DFT results

When ordered Ag2Sb0.25As0.75 (space group Amm2, orthorhombic) is calculated with MACE-MPA-0 (machine-learned potential), the lowest optical phonon at the zone centre (negative if imaginary) is 41.30 cm⁻¹.
We ran DFT (PBE) on CdInAlO4 (space group R3m, rhombohedral) (under an applied pressure of 3 GPa) and found that its lattice constant a is 3.335 Å, its lattice constant c is 27.16 Å, its density is 6.058 g/cm³, its mean distance to the nearest neighbour is 2.006 Å, its shortest distance from O to its first shell of neighbours is 1.847 Å and its longest distance from O to its first shell of neighbours is 2.224 Å.
We ran DFT (PBE) on As (space group Pm-3m) and found that its volume is 20.4 Å³ per atom. Measurements on As (R-3m) find a volume of 21.33 Å³/atom (78 K, diffraction).
When TiSi3C3Sn (space group P3m1, trigonal) is calculated with r2SCAN+rVV10, the net moment is 0.02 μB per atom.